| formula | symmetry | system | functional | computed Eg [eV] | expt. |
|---|---|---|---|---|---|
| BiAl4As2 | P1 | - | BEEF-vdW | 0.00 | - |
| C22H12O4 | P-1 | - | HSE06+D3(BJ) | 2.86 | - |
| C6H10Cl4N4Pd | P-1 | - | HSE06+D3(BJ) | 3.48 | - |
| Mg3Si2GeP6 | C2 | - | HSE06 | 1.31 | - |
| AuNi5 | P4/mmm | - | LDA | 0.00 | - |
| silver thiophosphate | I-42m | -1% equibiaxial strain in (001) | GW (G0W0@HSE06) | 2.42 | unstrained Ag3PS4 (Pmn21): optical gap = 2.43 eV (at room temperature, by diffuse reflectance) |
| antiperovskite InSc3N | Pm-3m | under an applied pressure of 6 GPa | HSEsol | 0.00 | - |
| chlorogermane | Cmc21 | +2% equibiaxial strain in (001) | LDA | 4.38 | - |